Crystal, Space group, Case, experimental value, Theory, Remark, Result
NbMoSe4, -, two-dimensional (2D) nanosheet, -, PBEsol, -, work function φ 5.5 eV
sodium arsenide, No. 225, uniaxial strain ε = -1% along [110], unstrained Na3As (P63/mmc): volume 25.17 Å³/atom (diffraction), SevenNet-0+D3(BJ) (machine-learned potential), -, volume 21 Å^3/atom
GaAlAs2, Cm, -1.6% uniaxial strain along [100], -, LDA, -, calculated Eg (direct) 0.912 eV
mullite-type Bi2Al4O9, -, under biaxial strain of -1% in the (001) plane, -, LAK, -, calculated band gap 3.3 eV
yttrium oxybromide, -, two-dimensional (2D) nanosheet, -, r²SCAN, -, ionization energy 7.6 eV
RbKMnF4, No. 107, -, -, LDA, doubtful: it includes the strain energy of another functional's geometry, E_f -2.7 eV/atom
SnZnO2, P4mm, -, -, PBE+D3(BJ), -, volume 17 Å^3/atom
cubic lead titanate, No. 221, under 10 GPa, -, PBE+SOC, -, calculated Eg (direct) 1.509 eV